Task: estimate the r2SCAN result for cubic lanthanum titanium trioxide (-2.4% biaxial strain parallel to (001)).
Answer: volume per atom 11.8 Å3/atom
Measurements on unstrained LaTiO3 (Pm-3m) find a volume of 12.05 Å³/atom (diffraction).

Task: estimate the r2SCAN result for LuGaO3 (P63/mmc).
Answer: volume per atom 12.0 Å3/atom

Q: What does LDA give for TaW2 (Fmmm) (+0.75% biaxial strain parallel to (001))?
A: The volume per atom is 16.0 Å3/atom.

Q: What does WC give for SrFeO2 (P4/mmm) (opposite spins on successive (110) layers)?
A: The volume per atom is 13.3 Å3/atom.
As measured, SrFeO2 (P4/mmm) has a volume of 13.84 Å³/atom (diffraction).